{"formula": "CoAgNaBr4", "sg": "I-4", "xc": "r²SCAN+U+rVV10", "calculated E_gap [eV]": 2.47}
{"formula": "Ag2GeTe3", "sg": "Cc", "xc": "hybrid DFT (HSE06)", "calculated E_gap [eV]": 0.49, "measured": "Ag2GeTe3 (phase not stated): band gap = 0.25 eV (existence of the compound disputed)"}
{"formula": "Fe4Y3SrO12", "sg": "Pm", "xc": "hybrid DFT (HSE06)", "calculated E_gap [eV]": 0.00}
{"formula": "AgLi2F4", "sg": "C2/c", "xc": "hybrid DFT (HSE06)", "calculated E_gap [eV]": 3.11}
{"formula": "RhLa4PSe2", "sg": "P2/m", "xc": "r²SCAN+rVV10", "calculated E_gap [eV]": 0.00}
{"formula": "Y4GeS3", "sg": "R-3m", "xc": "hybrid DFT (HSE06)", "calculated E_gap [eV]": 0.00}
{"formula": "Ba4YIr3O12", "sg": "C2/m", "xc": "DFT (r2SCAN)", "calculated E_gap [eV]": 0.07}
{"formula": "NpBi6O12", "sg": "R-3", "xc": "hybrid DFT (HSE06)", "calculated E_gap [eV]": 3.17}
{"formula": "Ag5LaCl8", "sg": "I-4", "xc": "hybrid DFT (HSE06)", "calculated E_gap [eV]": 3.42}
{"formula": "B2 SrTe", "xc": "hybrid DFT (HSE06)", "calculated E_gap [eV]": 1.06, "measured": "SrTe (Fm-3m): smallest direct gap = 3.6 eV (optical spectroscopy)"}
{"formula": "Np3CdK2O12", "sg": "C2/m", "xc": "hybrid DFT (HSE06)", "calculated E_gap [eV]": 2.91}
{"formula": "Rb2CrCl4", "sg": "I4/mmm", "xc": "hybrid DFT (HSE06)", "calculated E_gap [eV]": 0.72}
{"formula": "PdMn2I6", "sg": "P-31m", "xc": "hybrid DFT (HSE06)", "calculated E_gap [eV]": 1.58}
{"formula": "TlK6Br8", "sg": "P-31m", "xc": "r²SCAN+rVV10", "calculated E_gap [eV]": 0.34}
{"formula": "Cs6BrF5", "sg": "C2/m", "xc": "hybrid DFT (HSE06)", "calculated E_gap [eV]": 6.26}
{"formula": "Nb3CoS6", "sg": "P6322", "xc": "hybrid DFT (HSE06)", "calculated E_gap [eV]": 0.00, "measured": "band gap = 0 eV (metallic, no gap)"}